Simulation summary

Task: estimate the r2SCAN result for Ba3HfTiO7 in I4mm.
Answer: ΔEf -3.5 eV/atom

Task: estimate the MACE-MPA-0 (machine-learned potential) result for FeNiB in Cm.
Answer: atomic volume 9 Å^3/atom

Experimentally, unstrained SiO2 (P3221) has a volume of 12.56 Å³/atom (diffraction).
Q: What does LDA give for α-quartz silica in P3221 (+1% equibiaxial strain in (0001))?
A: The atomic volume is 13 Å^3/atom.

Q: What does PBE give for Cd2SeS in P-4m2 (+2% strain applied along the [100] axis)?
A: The direction-averaged hole mass mh (harmonic mean) is 0.224 mₑ.

Q: What does PBEsol give for wurtzite SiGe in P63mc (-2.25% uniaxial strain along [1-100])?
A: The E_strain is 5.340 meV atom⁻¹ and the stress along the uniaxial loading direction (positive for tension) is -3.490 GPa.

Task: estimate the optB88-vdW result for In2NSb in P3m1 (remark: doubtful).
Answer: average Fermi velocity 3.485 10⁵ m/s

Task: estimate the r2SCAN+rVV10 result for YSnPI2 in P-6m2 (at 6 GPa).
Answer: atomic volume 34 Å^3/atom

Q: What does PBE give for AlNbO4 in P-4m2 (remark: doubtful)?
A: The average electron effective mass is 0.72 mₑ.

Task: estimate the CHGNet 0.3.0 (machine-learned potential) result for MgZn3O4 in Amm2 (-1% uniaxial strain along [010]).
Answer: E_strain 0.278 meV atom⁻¹ and stress along the uniaxial loading direction (positive for tension) -0.747 GPa

Q: What does WC give for Fe2Ni in I4/mmm?
A: The N(E) within ~0.2 eV of EF is 0.768 states/eV per atom, the average Fermi velocity is 3.725 10⁵ m/s, the spin polarization near the Fermi level is -34.09 % and the largest on-site spin moment is 2.513 μ_B.

Task: estimate the PBE+U result for FeV3O6F2 in Amm2.
Answer: largest on-site spin moment 4.340 μ_B

Task: estimate the rev-vdW-DF2 result for TaMoPt2Se8 in P-6m2.
Answer: atomic volume 21 Å^3/atom

Q: What does PET-MAD-S 1.6 (machine-learned potential) give for Zn2Sn2P3As in C2 (remark: without LO-TO splitting)?
A: The highest Γ-point phonon frequency is 332 cm^-1.

Q: What does PET-OMat-S (machine-learned potential) give for Y3Sc2InN6 in Cm (-2.25% biaxial strain in the (010) plane)?
A: The atomic volume is 13 Å^3/atom.

Task: estimate the PBE result for K2LiFeP2 in Ibam.
Answer: largest on-site spin moment 2.690 μ_B

Experimentally, YPO4 (I41/amd) has a band gap of 8.1 eV.
Task: estimate the HSE06@PBE result for zircon-type yttrium phosphate.
Answer: calculated direct gap Eg,dir 8.116 eV

When unstrained BAsO4 (tetragonal, I-4) is measured, the refractive index is 1.68 (at 589 nm).
Q: What does PBEsol give for cristobalite-type boron arsenate (+1.5% biaxial strain in (110), no Poisson relaxation)?
A: The lowest ω_opt(Γ) (< 0 if imaginary) is 191.9 cm^-1, the average electronic part of the relative permittivity is 3.056 and the directionally averaged long-wavelength refractive index is 1.748.

Task: estimate the r2SCAN result for Tl3AsO3 in R3m.
Answer: calculated direct gap Eg,dir 2.236 eV

Task: estimate the RPBE result for AgCu2Co in P-6m2 (on the lattice of AgCu2Al).
Answer: magnetic moment per atom 0.4 Bohr magnetons per atom

Task: estimate the PBE0@PBE result for a two-dimensional (2D) nanosheet of PbZnSe2.
Answer: calculated band gap 2.5 eV

Q: What does PBE give for Mn3PtPdNi in Pmm2 (remark: not the ground state)?
A: The atomic volume is 14 Å^3/atom.

Q: What does RPBE give for CuPF4 in Cmmm (pressurized to 12 GPa)?
A: The calculated band gap is 0.0 eV.

Q: What does PBEsol give for β-SbO2 in C2/c (+1.6% uniaxial strain along [001])?
A: The direction-averaged hole mass mh (harmonic mean) is 1.381 mₑ, the E_strain is 1.131 meV atom⁻¹ and the stress along the uniaxial loading direction (positive for tension) is 1.981 GPa.

Q: What does SevenNet-0 (machine-learned potential) give for Si3C in P-4m2 (+3.6% biaxial strain in (001), no Poisson relaxation) (remark: doubtful: it relaxed to a cell whose proportions differ from the given one's by over 8%)?
A: The lowest ω_opt(Γ) (< 0 if imaginary) is 225.3 cm^-1.

Task: estimate the PBE result for SnGeSi2O8 in P3 (+0.8% equibiaxial strain in (0001)).
Answer: average electron effective mass 0.65 mₑ

Task: estimate the MS2 result for chromium aluminum carbide MAX phase.
Answer: atomic volume 11 Å^3/atom

Q: What does r2SCAN give for Ru2N in R-3m (+1.8% shear strain between [0001] and [1-100])?
A: The N(E) within ~0.2 eV of EF is 1.048 states/eV per atom, the average Fermi velocity is 4.353 10⁵ m/s, the E_strain is 0.526 meV atom⁻¹ and the stress in shear is 0.848 GPa.

Q: What does PBEsol give for K4PBr in R-3m?
A: The calculated band gap is 0.0 eV.

Q: What does rigid-ion Morse (force field) give for Sc2O3 in R3m (-2.4% uniaxial strain along [11-20])?
A: The E_strain is 2.261 meV atom⁻¹ and the stress along the uniaxial loading direction (positive for tension) is -2.323 GPa.

Task: estimate the PET-OMat-S (machine-learned potential) result for Li8TiO6 in P63cm.
Answer: atomic volume 10 Å^3/atom

Task: estimate the r2SCAN result for CaMg2Bi2 in P-3m1.
Answer: VRH shear modulus G 26.23 GPa, Hill Young's modulus EH 64.29 GPa, c11 76.95 GPa, c12 25.83 GPa and c13 19.69 GPa

Q: What does PBEsol give for t-hafnia (pressurized to 8 GPa) (remark: doubtful)?
A: The mean nearest-neighbour distance is 2.074 Å.